At the DFT (LDA) level, the (001) surface of Y2Pd2Cu3 [C2/m] (11.8 Å film) shows a calculated bandgap of 0.00 eV.
According to HISS+SOC, a (100) film of Ca6GaAl (about 13 Å thick ({110} on the underlying tetragonal axes)) has a calculated bandgap of 0.00 eV.
According to hybrid DFT (HSE06), Zn6Se4TeS [C222] has a calculated bandgap of 2.39 eV.
According to DFT-PBEsol, the (100) surface of Rb2CdFCl3 [Immm] (11.1 Å film) has a calculated bandgap of 3.29 eV.
At the hybrid DFT (HSE06) level, VIrCuGa [F-43m] (remark: doubtful) shows a calculated bandgap of 0.80 eV.
According to BEEF-vdW, the (010) surface of gersdorffite-Pca21 (nickel arsenic sulfide) (11.2 Å film) has a calculated bandgap of 0.00 eV.
According to DFT (r2SCAN), a Fe6SiGe2(10-10) slab [P-62m] (5.6 Å film) has a calculated bandgap of 0.00 eV.
According to vdW-DF3-opt1, a slab model of the (010) surface of La5FeAg2 (about 12 Å thick (on the ordered crystal's own axes)) has a calculated bandgap of 0.00 eV.
According to r²SCAN+rVV10+SOC, a sheet of ScSe5 [Cmcm] (1 layer) has a calculated bandgap of 0.00 eV.
According to r²SCAN+SOC, a Sr2P(001) slab [Fd-3m] (12.5 Å film) has a calculated bandgap of 0.00 eV.
Experimentally, bulk YbCdSn (P-62m) has a band gap of 0 eV (a metal, no gap). According to hybrid DFT (HSE06), an YbCdSn(10-10) slab [P-62m] (12.9 Å film) has a calculated bandgap of 0.00 eV.
At the DFT (LDA) level, a slab model of the (110) surface of ScPd (about 9 Å thick, with Hf for the outermost Sc) shows a calculated bandgap of 0.00 eV.
According to HSE03, LaRuGe [P4/nmm] has a calculated bandgap of 0.00 eV.
Experimentally, NiSi (Pnma) has a band gap of 0 eV (metallic, no gap). At the OFR2 level, nickel monosilicide (NiSi) [C2/m] shows a calculated bandgap of 0.00 eV.
At the hybrid DFT (HSE06) level, a LuWO4(010) slab [P2/c] (16.4 Å film) shows a calculated bandgap of 0.00 eV.
According to hybrid DFT (HSE06), an YSc4N5(100) slab [I4/m] (14.4 Å film) has a calculated bandgap of 1.23 eV.
According to GAM, a TiAl8(001) slab [I4/mmm] (3.9 Å film) has a calculated bandgap of 0.00 eV.
According to DFT (r2SCAN), Sc2V2O7 [C2/m] (remark: doubtful: the cells may differ in a second way, such as a distortion that only some of them made, so their differences needn't come from the stated change) has a calculated bandgap of 0.46 eV.
When bulk NbRh (phase not stated) is measured, the band gap is 0 eV (a metal, no gap). According to DFT-PBEsol, the (100) surface of NbRh [Pmma] (13.6 Å film) has a calculated bandgap of 0.00 eV.
According to TM, BaSr3Au2O [Immm] has a calculated bandgap of 0.00 eV.
According to DSH, LaGa3Al4O12 [Cm] has a calculated bandgap of 6.13 eV.
According to DFT (r2SCAN), a SrAuZn3(100) slab [I4mm] (8.5 Å film) has a calculated bandgap of 0.00 eV.
When Mg2GeO4 (spinel, Fd-3m) is measured, the optical gap is 5.1 eV (film, spectroscopic ellipsometry). At the hybrid DFT (HSE06) level, the (001) surface of Mg2GeO4 [Fddd] (10.8 Å film) shows a calculated bandgap of 4.63 eV.
At the hybrid DFT (HSE06) level, a slab model of the (010) surface of Sr3Al2Ge2 (about 7 Å thick) shows a calculated bandgap of 0.00 eV.
According to hybrid DFT (HSE06), the (0001) surface of Cu3In [P63/mmc] (8.6 Å film) has a calculated bandgap of 0.00 eV.
According to TM, Pd3Se [Cmcm] has a calculated bandgap of 0.00 eV.
At the DFT-PBEsol level, a slab model of the (010) surface of Ca2VO4 (about 14 Å thick (on the ordered crystal's own axes), with Sr for the outermost Ca) shows a calculated bandgap of 0.24 eV.
At the mTASK level, Ti3Mn4Cr [Im-3m] (remark: doubtful) shows a calculated bandgap of 0.00 eV.
According to DFT (r2SCAN), the (100) surface of silver metaborate (AgBO2) [C2/c] (8.7 Å film) has a calculated bandgap of 1.13 eV.
According to DFT (LDA), Sc4MoAl3 [Fmmm] has a calculated bandgap of 0.00 eV.
According to DFT (r2SCAN), Ag2In2TeSe3 [C2] has a calculated bandgap of 0.40 eV.
At the hybrid DFT (HSE06) level, a PdAgF4(100) slab [C2/m] (14.3 Å film) shows a calculated bandgap of 0.00 eV.